Simulation summary

MACE-MPA-0+D3(BJ) (machine-learned potential) gives Sb2GeO5 in Cmc21 a formation energy of -1.63 eV/atom.

TPSS predicts that Sn2PbMgO6 in P4/mmm (remark: doubtful: it includes the strain energy of another functional's geometry) has a formation energy of -1.55 eV/atom.

r2SCAN predicts that Hf3N4 in I-43d has a mean electronic relative permittivity of 6.007, a long-wavelength refractive index (mean over directions) of 2.451 and a birefringence (extraordinary less ordinary index) of 0.000.

PET-OMat-S (machine-learned potential) predicts that MoW3 in P2/m (+4.5% shear strain between [001] and [010]) has an energy relative to the unstrained cell of 13.41 meV/atom and a shear stress of 5.968 GPa.

LAK gives α-Zr in P63/mmc a density of states within about 0.2 eV of the Fermi level of 0.750 states/eV per atom.

PBE gives a sheet of GeSSe (on the lattice of SnSSe) a mean distance to the nearest neighbour of 2.576 Å, a height between the outermost atoms of 2.778 Å and a mean distance from the Ge site to its 6 nearest neighbours of 2.589 Å.

GW (G0W0 from PBE) predicts that w-BN (+1.5% biaxial strain in the (10-10) plane, other dimensions held) has a calculated band gap of 6.77 eV. In the lab, unstrained BN (hexagonal, P63/mmc) shows a band gap of 6.4 eV (approximate).

PBE predicts that a sheet of ZnCdCl4 (+1% biaxial strain in its plane) has an energy relative to the unstrained cell of 0.629 meV/atom and a mean in-plane stress, positive in tension of 0.430 N/m.

revPBE predicts that LuPd3 in Pm-3m (remark: without LO-TO splitting) has a highest zone-center phonon of 155 cm-1.

PBEsol+U gives MnS in R-3m a magnetic moment of 0.00 μB/atom.

rev-vdW-DF2 predicts that NbMo3S8 in P-6m2 has a formation energy of -1.07 eV/atom.

r2SCAN predicts that BeO in P42/mnm has a calculated band gap of 7.94 eV. Measurements on BeO (P63mc) find a band gap of 10.59 eV (ground-state structure, not zinc-blende).

LDA predicts that wurtzite GaP (+1% biaxial strain in the (10-10) plane) has a volume of 20.3 Å³/atom. In experiments on unstrained GaP (F-43m), the volume is 20.24 Å³/atom (diffraction).

MACE-MPA-0 (machine-learned potential) predicts that a sheet of PbO (+0.5% biaxial strain in its plane) has a lowest optical phonon at the zone centre (negative if imaginary) of 73.21 cm⁻¹.

LDA predicts that Al12MoWTa2 in Pmmm (remark: doubtful: it includes the strain energy of another functional's geometry) has a formation energy of -0.26 eV/atom.

r2SCAN gives Al2GaScN4 in Pm (+4.5% biaxial strain in the (010) plane, other dimensions held) a lowest optical phonon at the zone centre (negative if imaginary) of 153.8 cm⁻¹, a mean electronic relative permittivity of 5.300 and a long-wavelength refractive index (mean over directions) of 2.302.